Q: What does MACE-MPA-0 (machine-learned potential) give for OPb₄Sb₂ (space group #139) (remark: without LO-TO splitting)?
A: The highest zone-center phonon frequency is 132 cm-1.

Task: estimate the DFT (PBEsol) result for HfTi₃Zn₄ (space group #123) (remark: without LO-TO splitting).
Answer: highest zone-center phonon frequency 254 cm-1

Task: estimate the HSE03 result for YIr (space group P63/mmc) (remark: doubtful: it relaxed to a cell whose proportions differ from the given one's by over 8%; without LO-TO splitting).
Answer: highest zone-center phonon frequency 195 cm-1

Task: estimate the DFT (PBEsol) result for TiAl3-type Ga₃Nb (-0.8% uniaxial strain along [001]) (remark: without LO-TO splitting).
Answer: highest zone-center phonon frequency 249 cm-1

Task: estimate the DFT (r2SCAN) result for Cu₂S₂Se₂TiZn (space group #42) (remark: without LO-TO splitting).
Answer: highest zone-center phonon frequency 398 cm-1

Task: estimate the DFT (r2SCAN) result for AlF₆KSn (space group #1) (remark: doubtful: this method may have relaxed the cell to another structure than the given one; without LO-TO splitting).
Answer: highest zone-center phonon frequency 639 cm-1

Q: What does DFT (LDA) give for Al₂AsGa₂PSb₂ (space group #5) (remark: without LO-TO splitting)?
A: The highest zone-center phonon frequency is 408 cm-1.

Q: What does DFT (r2SCAN) give for OsPdP (space group F-43m) (on the lattice of OsPdAs) (remark: without LO-TO splitting)?
A: The highest zone-center phonon frequency is 256 cm-1.

Q: What does PET-OMat-S (machine-learned potential) give for In₂SSn (space group #122) (+1.5% uniaxial strain along [110]) (remark: without LO-TO splitting)?
A: The highest zone-center phonon frequency is 206 cm-1.

Task: estimate the DFT (r2SCAN) result for CdCs₂F₆Li (space group #139) (remark: without LO-TO splitting).
Answer: highest zone-center phonon frequency 343 cm-1

Q: What does DFT (PBEsol) give for LiRuF6 (space group R-3) (remark: without LO-TO splitting)?
A: The highest zone-center phonon frequency is 654 cm-1.

Task: estimate the DFT (r2SCAN) result for Se₄Sn₃ (space group #55) (on the lattice of Pb3Se4) (remark: doubtful: it relaxed to a cell whose proportions differ from the given one's by over 8%; without LO-TO splitting).
Answer: highest zone-center phonon frequency 204 cm-1

Task: estimate the DFT (r2SCAN) result for Cu₂Ga₂Se₅Zn (space group #8) (remark: without LO-TO splitting).
Answer: highest zone-center phonon frequency 267 cm-1

Task: estimate the DFT (r2SCAN) result for CoCuGa₂Ni (space group #156) (remark: without LO-TO splitting).
Answer: highest zone-center phonon frequency 299 cm-1

Task: estimate the DFT (PBEsol) result for Ge₂HfMo (space group #44) (remark: without LO-TO splitting).
Answer: highest zone-center phonon frequency 276 cm-1

Task: estimate the HISS result for BaLa₂Mg₃ (space group #123) (-4.5% uniaxial strain along [110]) (remark: without LO-TO splitting).
Answer: highest zone-center phonon frequency 219 cm-1

Q: What does DFT (PBEsol) give for TiSe (space group P-6m2) (remark: without LO-TO splitting)?
A: The highest zone-center phonon frequency is 293 cm-1.

Q: What does DFT (PBEsol) give for ZnS (zinc(II) sulfide) (space group #156) (+2.4% biaxial strain in the (0001) plane, other dimensions held) (remark: without LO-TO splitting)?
A: The highest zone-center phonon frequency is 323 cm-1.
Experiment gives unstrained ZnS (F-43m) a highest zone-centre phonon of 277 cm⁻¹ (Raman scattering at room temperature).

Task: estimate the DFT (PBEsol) result for NbCuNi6 (space group Cmmm) (at 8 GPa) (remark: without LO-TO splitting).
Answer: highest zone-center phonon frequency 302 cm-1

Q: What does DFT (r2SCAN) give for H₄S₂SeTeY₄ (space group #12) (remark: without LO-TO splitting)?
A: The highest zone-center phonon frequency is 1177 cm-1.

Q: What does DFT (PBEsol) give for VW (space group #227) (-0.75% biaxial strain in the (111) plane) (remark: without LO-TO splitting)?
A: The highest zone-center phonon frequency is 297 cm-1.

Task: estimate the SevenNet-l3i5+D3(BJ) (machine-learned potential) result for CdMg₃S₃Se (space group #25) (remark: without LO-TO splitting).
Answer: highest zone-center phonon frequency 375 cm-1

Q: What does PET-OMAD-S (machine-learned potential) give for AlHPRb (space group #186) (-1.5% biaxial strain in the (0001) plane) (remark: without LO-TO splitting)?
A: The highest zone-center phonon frequency is 1653 cm-1.

Task: estimate the MEAM (force field) result for Ni₂Pt₇ (space group #162) (+0.8% biaxial strain in the (11-20) plane) (remark: without LO-TO splitting).
Answer: highest zone-center phonon frequency 193 cm-1

Task: estimate the DFT (PBEsol) result for LiSeTeY (space group #160) (remark: without LO-TO splitting).
Answer: highest zone-center phonon frequency 246 cm-1

Task: estimate the DFT (PBEsol) result for La2Ag2SiGa (space group P3m1) (remark: without LO-TO splitting).
Answer: highest zone-center phonon frequency 262 cm-1

Task: estimate the MACE-MPA-0 (machine-learned potential) result for Co₆MoTa (space group #123) (remark: without LO-TO splitting).
Answer: highest zone-center phonon frequency 240 cm-1

Task: estimate the PET-OMat-S+D3(BJ) (machine-learned potential) result for N₉Sb (space group #148) (at 8 GPa) (remark: without LO-TO splitting).
Answer: highest zone-center phonon frequency 2290 cm-1

Task: estimate the hybrid DFT (HSE06) result for Br₆GeK₂Pb (space group #146) (at 6 GPa) (remark: without LO-TO splitting).
Answer: highest zone-center phonon frequency 203 cm-1

Task: estimate the DFT (PBEsol) result for Ca3As2P (space group P-62m) (+1.5% uniaxial strain along [0001], other dimensions held) (remark: without LO-TO splitting).
Answer: highest zone-center phonon frequency 395 cm-1

Q: What does DFT (PBEsol) give for NVW (space group #12) (remark: without LO-TO splitting)?
A: The highest zone-center phonon frequency is 701 cm-1.

Q: What does DFT (PBEsol) give for Ca₂Ga₃Mg (space group #166) (remark: without LO-TO splitting)?
A: The highest zone-center phonon frequency is 307 cm-1.